According to r²SCAN, SnF4 [I4/mmm] has a ρ of 4.94 g/cm^3, a formation energy with respect to competing phases of -529 meV atom⁻¹ and a cohesive energy of 3.98 eV/atom. When SnF4 (I4/mmm) is measured, the density is 4.78 g/cm³ (tetragonal) and the cohesive energy is 3.69 eV per atom (heats of formation).
According to r2SCAN+rVV10, GeSb2Se5 [P2_1/m] (spin polarisation off) has a computed band gap of 0.56 eV.
At the r²SCAN level, Cd3Be2O5 [P2_1/c] shows a computed band gap of 0.07 eV.
According to r2SCAN+rVV10, Cu5GaO3S [P-1] has a net magnetization of 0.00 μ_B/atom.
According to r²SCAN, Na2Hf4V3N9 [C2/m] has an E_f of -1.45 eV/atom.
At the r2SCAN+rVV10 level, Cu5(BO3)Se [P2_1/c] shows an atomic volume of 13.3 A^3/atom.
At the r2SCAN+U level, Cu4FeTiO6 [Cm] shows a G of 37 GPa and an elastic modulus of 101 GPa.
At the r2SCAN+rVV10 level, V2Au3P3 [P2_1/m] shows a maximum atomic magnetic moment μ_max of 0.84 μB, a net magnetization of 0.00 T, a magnitude of the spin polarization at the Fermi level of 0.00 % and a min(E_non-FM) − E_FM of -9 meV per magnetic atom.
At the r2SCAN+rVV10 level, HfTiSbTe6 [P312] (spin polarisation off) shows an E_f of -0.59 eV/atom.
At the PBEsol+DMFT at 600 K, paramagnetic level, Li2FeSiO4 [P2_1/c] shows a largest instantaneous local magnetic moment along one axis from DMFT of 3.88 μB, a maximum single-axis long-lived local moment of the paramagnetic phase from DMFT of 3.86 μB and a DMFT band gap in the paramagnetic phase of 3.6 eV.
At the r²SCAN level, SrLaCuN2 [Pnma] shows a ρ of 5.65 g/cm^3, a formation energy with respect to competing phases of 91 meV atom⁻¹ and a cohesive energy of 4.69 eV/atom.
At the r²SCAN level, YRh6H12 [R-3] shows a bulk modulus K of 147 GPa.
According to r²SCAN, Sc2Mg3Co3 [R-3m] (remark: the magnetic order is undecided) has a net magnetization of 0.47 μ_B/atom.
According to r2SCANh, alpha-B2O3 has an atomic volume of 9.1 A^3/atom. In the lab, B2O3 (P3121) shows a volume of 9.05 Å³/atom (diffraction).
According to r²SCAN, Na10Ni7Al12O36 [C2] (remark: the magnetic order is undecided) has a maximum atomic magnetic moment μ_max of 1.67 μB, a net magnetization of 0.03 T and a min(E_non-FM) − E_FM of 0.0 meV per magnetic atom.
According to AFQMC on cohesion (against r2SCAN), Mg2TiNbO5N [P1] has a cohesive energy correction ΔE_coh from AFQMC of -0.04 eV/atom.
At the r²SCAN level, Rb3AuO [P6_3/mmc] shows a net magnetization of 0.00 μ_B/atom.
At the the learned potential PET-MAD, at its own relaxed structure and not DFT's level, InTa3N6 [C2/m] shows a V_0 (MLIP-relaxed structure) of 13.18 A^3/atom, a MLFF-predicted E_form after MLFF relaxation of -0.794 eV/atom and a ML-potential decomposition energy (negative if stable, all structures relaxed with the same potential) of 241 meV atom⁻¹.
According to r²SCAN, BaCo4Pt2 [P-3] (remark: the magnetic order is undecided) has a net magnetization of 1.06 μ_B/atom.
At the r²SCAN level, Co4Ni4Pd [I4/mmm] shows a G of 96 GPa and an elastic modulus of 251 GPa.
At the r2SCAN+rVV10 level, RbBC7 [P-6m2] shows a computed band gap of 0.45 eV.
According to r²SCAN, PrZn3WN5 [Pna2_1] has an atomic volume of 13.7 A^3/atom.
According to r²SCAN, NbMo2Mn2C [P4_12_12] has a maximum atomic magnetic moment μ_max of 3.50 μB, a net magnetization of 0.00 T, a magnitude of the spin polarization at the Fermi level of 0.00 % and a min(E_non-FM) − E_FM of -153 meV per magnetic atom.
According to r2SCAN+rVV10, CrSeBr [P-3m1] has an E_f of -0.95 eV/atom.
At the GGA-PBEsol level, VNiRh4Ga2 [P4/mmm] shows an E_f of -0.49 eV/atom.
According to r2SCAN+U+rVV10, MnFe3In2O9 [Cmcm] has a maximum atomic magnetic moment μ_max of 3.85 μB, a net magnetization of 0.07 T and a min(E_non-FM) − E_FM of -184 meV per magnetic atom.
At the GGA-PBEsol level, Mg3CrTi2N6 [P2/c] shows a maximum atomic magnetic moment μ_max of 1.39 μB, a net magnetization of 0.00 T, a magnitude of the spin polarization at the Fermi level of 0.00 % and a min(E_non-FM) − E_FM of -9 meV per magnetic atom.
According to r²SCAN, V4MnIr [P3m1] has a maximum atomic magnetic moment μ_max of 2.06 μB, a net magnetization of 0.02 T and a magnitude of the spin polarization at the Fermi level of 60 %.
At the PBEsol+DMFT at 600 K with U = 6.5 eV, paramagnetic level, bixbyite Ti2O3 (u: 6.5, double counting: following, bands: pbesol, kelvin: 600) shows a band gap of the paramagnetic state from DMFT of 0.6 eV, a maximum single-axis long-lived local moment of the paramagnetic phase from DMFT of 0.96 μB and a largest instantaneous local magnetic moment along one axis from DMFT of 1.31 μB. Measurements on Ti2O3 (phase not stated) find a band gap of 0.2 eV (semiconducting phase below 390 K).
According to r2SCAN+U+rVV10, Cu2CoSbO5 [Cmmm] has an atomic volume of 13.6 A^3/atom.
At the r²SCAN level, the (102) surface of NaVS2 [I-42d] shows a work function φ of 4.30 eV.
At the r²SCAN level, Zr3FeB4 [Pmmm] (no spin) shows an atomic volume of 11.8 A^3/atom.